DFT results

| compound | space group | system | theory | remark | highest Γ-point phonon frequency [cm^-1] | experiment |
|---|---|---|---|---|---|---|
| SnZnSSe | P3m1, no. 156 | - | PET-OMat-S (machine-learned potential) | without LO-TO splitting | 276 | - |
| fluorite cadmium fluoride | - | -3.6% (001) biaxial strain | DFT (PBEsol) | without LO-TO splitting | 350 | unstrained CdF2 (Fm-3m): highest zone-centre phonon 315 cm⁻¹ (300 K, Raman scattering) |
| CdZnO2 | P3m1 | -2.25% biaxial strain in the (0001) plane | DFT (PBEsol) | without LO-TO splitting | 558 | - |
| InAlNSb | R3m | - | SevenNet-0 (machine-learned potential) | without LO-TO splitting | 583 | - |
| PtCdSeTe | P4/mmm, no. 123 | - | PET-OMAD-S (machine-learned potential) | without LO-TO splitting | 186 | - |
| tin silicide (SnSi$_{7}$) | P-43m, no. 215 | - | PET-OMat-S (machine-learned potential) | without LO-TO splitting | 474 | - |
| W2MoSi6 | C222 | +0.75% biaxial strain in the (001) plane | DFT (PBEsol) | without LO-TO splitting | 421 | - |
| InGa$_{3}$As$_{3}$Sb | Amm2, no. 38 | +4.5% shear deformation between [010] and [100] | SevenNet-0 (machine-learned potential) | without LO-TO splitting | 210 | - |
| PbMgSeTe | P3m1, no. 156 | - | DFT (PBE) | without LO-TO splitting | 257 | - |
| In2Ga2As3Sb | R3m | - | GFN1-xTB (tight binding) | without LO-TO splitting | 247 | - |
| lanthanum scandate | P6$_{3}$/mmc, no. 194 | +3% [0001] uniaxial strain, lateral dimensions fixed | DFT (PBEsol) | without LO-TO splitting | 641 | - |
| Sc2CuO4 | R3m | - | SevenNet-l3i5 (machine-learned potential) | doubtful: it relaxed to a cell whose proportions differ from the given one's by over 8%; without LO-TO splitting | 621 | - |
| rock-salt InN | Fm-3m | at 6 GPa | PBE+rVV10L | without LO-TO splitting | 299 | InN (F-43m): highest zone-centre phonon 457 cm⁻¹ (film, Raman scattering) |
| zinc-blende AlP | F-43m | +2.4% uniaxial strain along [110] | GFN1-xTB (tight binding) | without LO-TO splitting | 368 | unstrained AlP (F-43m): zone-centre TO phonon 13.2 THz, or 440.3 cm⁻¹ |
| B2NP | R3m | -1% biaxial strain in the (0001) plane | DFT-LDA | without LO-TO splitting | 1006 | - |
| CsSr$_{2}$AsCl$_{2}$ | P-6m2, no. 187 | +2.25% shear deformation between [0001] and [1-100] | MACE-MPA-0 (machine-learned potential) | without LO-TO splitting | 181 | - |
| B$_{2}$AsSb | P-4m2, no. 115 | - | WC | without LO-TO splitting | 674 | - |
| Fe-Rh-Co-Ga compound Fe$_{3}$Rh$_{2}$Co$_{3}$Ga$_{2}$ | P4mm, no. 99 | - | MACE-MPA-0 (machine-learned potential) | without LO-TO splitting | 244 | - |
| 1T-SnSe2 | P-3m1 | -1% biaxial strain in the (0001) plane | DFT-LDA | without LO-TO splitting | 250 | - |
| AgCuIn2 | Pmmm | - | DFT (PBEsol) | without LO-TO splitting | 141 | - |
| GaAlAsSb | P3m1, no. 156 | +1.6% (0001) biaxial strain | PBE+D3(BJ) | without LO-TO splitting | 314 | - |
| Ge$_{2}$Sb$_{2}$Se$_{2}$Te$_{3}$ | Cm, no. 8 | - | PET-OMat-S (machine-learned potential) | without LO-TO splitting | 166 | - |
| WZ indium arsenide | - | +1.5% shear deformation between [1-100] and [11-20] | DFT-LDA | without LO-TO splitting | 217 | InAs (P63mc): highest zone-centre phonon 217.2 cm⁻¹ (nanostructure, 78 K, Raman scattering) |
| BaPbHf2O6 | Pmm2 | - | MACE-MPA-0 (machine-learned potential) | without LO-TO splitting | 710 | - |